wurtzite aluminum antimonide, biaxial ε∥ = -1%, (11-20) plane by WC -> calculated minimum vertical band gap 0.927 eV [observed: unstrained AlSb (phase not stated): smallest direct gap = 2.3 eV (298 K, at zone centre)]
Mg3Al2N4 in C2/c, #15, +1.2% strain applied along the [100] axis by DFT (LDA) -> calculated minimum vertical band gap 2.872 eV
In4S5Se in C2, #5, biaxial ε∥ = +0.8%, (010) plane by DFT (PBE) (remark: doubtful: the gap is so narrow that the bands may be crossed or inverted) -> calculated minimum vertical band gap 0.154 eV
silver metaphosphate in Fd-3m, #227 by hybrid DFT (HSE06) -> calculated minimum vertical band gap 2.699 eV
BAl3As4 in Amm2, #38, biaxial ε∥ = -1.5%, (100) plane by HSE06@PBE -> calculated minimum vertical band gap 1.152 eV
zirconium titanate in P2/c, #13, biaxial ε∥ = +1%, (010) plane by BLYP -> calculated minimum vertical band gap 2.877 eV [observed: unstrained ZrTiO4 (alloy, Pbcn): band gap = 3.65 eV (diffuse reflectance at room temperature)]
TiSiC2 in Cm, #8, at a pressure of 6 GPa by HSEsol -> calculated minimum vertical band gap 1.654 eV
Rb2HgF4 in I4/mmm, at 1.5 GPa by HSE06@PBE -> calculated minimum vertical band gap 5.321 eV
K2NaInAs2 in Ibam, #72 by HSE06@PBE -> calculated minimum vertical band gap 1.173 eV
germanium monoselenide in Fm-3m, #225, lattice fixed to that of SnSe by hybrid DFT (HSE06) -> calculated minimum vertical band gap 0.732 eV [observed: unstrained GeSe (orthorhombic layered, Pnma): smallest direct gap = 1.21 eV (300 K, photoreflectance)]
CsRbPb2I6 in P4/mmm, #123 by HSE06@PBE -> calculated minimum vertical band gap 1.730 eV
Rb2PtC2 in P-3m1, #164, lattice fixed to that of K2PtC2 by TPSS -> calculated minimum vertical band gap 1.270 eV
magnesium hydride in P42/mnm, #136, at a pressure of 16 GPa by HSE06@PBE -> calculated minimum vertical band gap 5.985 eV
MgZn2O3 in P-3m1, +4.5% biaxial strain in the (0001) plane, other dimensions held by rSCAN -> calculated minimum vertical band gap 2.149 eV [observed: MgZn2O3 (alloy, P63mc): band gap = 3.99 eV (film, optical transmission)]
AgBiSeTe in R3m, +1.2% biaxial strain in the (11-20) plane by HSE06@PBE -> calculated minimum vertical band gap 1.507 eV
cubic barium titanium oxide in Pm-3m, #221, biaxial ε∥ = -1.6%, (001) plane by hybrid DFT (HSE06) -> calculated minimum vertical band gap 3.181 eV [observed: unstrained BaTiO3 (Pm-3m): band gap = 3.41 eV (thermal gap from high-temperature equilibrium conductivity (above 600 C), conductivity minimum vs PO2)]
Zn2GeSiN4 in Pc, #7, biaxial ε∥ = -0.5%, (100) plane by HSE06@PBE -> calculated minimum vertical band gap 3.902 eV
ScTeCl, 2D sheet by DFT (LDA) -> calculated minimum vertical band gap 2.084 eV
C5Si in P3m1, #156, biaxial ε∥ = +0.75%, (0001) plane by PBE0 -> calculated minimum vertical band gap 5.147 eV
Ga6P5As in P3m1, on the lattice of In6P5As by hybrid DFT (HSE06) -> calculated minimum vertical band gap 0.155 eV
As2Br2ClI3, 2D sheet by PBE+D3 -> calculated minimum vertical band gap 2.376 eV
PbIn2O4 in Ama2, #40, shear strain of +0.75% between the [001] and [010] directions by WC -> calculated minimum vertical band gap 2.509 eV
SnSi5C6 in P3m1, #156, biaxial ε∥ = -1.6%, (0001) plane by HSE06@PBE -> calculated minimum vertical band gap 3.255 eV
Ga2SiTe in P3m1, #156, biaxial ε∥ = +1%, (0001) plane by hybrid DFT (HSE06) -> calculated minimum vertical band gap 0.152 eV
AlYO3 in P3m1, #156 by GW (G₀W₀@PBE) -> calculated minimum vertical band gap 4.676 eV
GeWO5 in I4mm, at 6 GPa by revPBE -> calculated minimum vertical band gap 2.500 eV
Ga2Al3BN6 in P3m1, #156, lattice fixed to that of In2Al3BN6 by DFT (PBE) -> calculated minimum vertical band gap 1.888 eV
SnSi3C4 in P3m1, #156, biaxial ε∥ = +0.75%, (0001) plane by GW (G₀W₀@PBEsol) -> calculated minimum vertical band gap 3.416 eV
BaSrZr2O6 in Fm-3m, #225, lattice fixed to that of BaSrRu2O6 by revPBE -> calculated minimum vertical band gap 3.561 eV
Ge3Si3N8 in Pm, #6, +0.5% strain applied along the [001] axis by DFT (r2SCAN) -> calculated minimum vertical band gap 3.775 eV
K2LiBiI6 in Fm-3m, #225 by DFT (PBEsol) -> calculated minimum vertical band gap 2.205 eV
Hf3Zr2S10, 2D sheet by DFT (PBE) -> calculated minimum vertical band gap 1.251 eV